Simulation summary

orthorhombic intermetallic AuIn4 (No. 68), -1% biaxial strain parallel to (010)
functional: DFT (PBEsol)
DOS near EF (about ±0.2 eV): 0.379 states/eV per atom
⟨σ∥⟩ (tension positive): -0.727 GPa

MgGeO3 ilmenite
functional: r2SCAN+D3(BJ)
compression modulus: 193 GPa
experiment: bulk modulus 195 GPa (ilmenite, diamond-anvil powder XRD)

hexagonal ReB2, uniaxial strain ∥ [1-100]: -2%
functional: PET-OMat-S (machine-learned potential)
energy difference ΔE with respect to the unstrained lattice: 7.874 meV/atom
uniaxial stress (+ tensile, − compressive): -13.78 GPa

hexagonal sodium arsenide (Na3As) (No. 194)
functional: DFT (PBEsol)
average volume per atom: 25 Å³/atom
experiment: volume 25.17 Å³/atom (diffraction)

HfZr3O8 (Amm2), +1% biaxial strain in the (010) plane
functional: DFT (PBEsol)
directional harmonic mean hole mass ⟨1/mh*⟩⁻¹: 1.204 m_e
energy difference ΔE with respect to the unstrained lattice: 1.703 meV/atom
⟨σ∥⟩ (tension positive): 2.791 GPa

tetragonal LuSi2TaO8 (No. 119)
functional: r2SCAN+D3(BJ)-ATM
min. optical phonon freq. at Γ (imag. as negative): 126.1 cm^-1

tetragonal intermetallic Fe7CoNi6 (No. 123), uniaxial strain ∥ [001]: +2.4%
functional: DFT (PBEsol)
DOS near EF (about ±0.4 eV): 0.969 states/eV per atom
spin polarization P close to the Fermi level: -19.55 %
largest atomic spin magnetic moment: 2.488 μ_B
energy difference ΔE with respect to the unstrained lattice: 3.335 meV/atom
uniaxial stress (+ tensile, − compressive): 4.530 GPa

orthorhombic strontium tin selenide (SrSnSe2) (No. 74)
functional: DFT (PBE)
effective mass of electrons: 0.12 m_e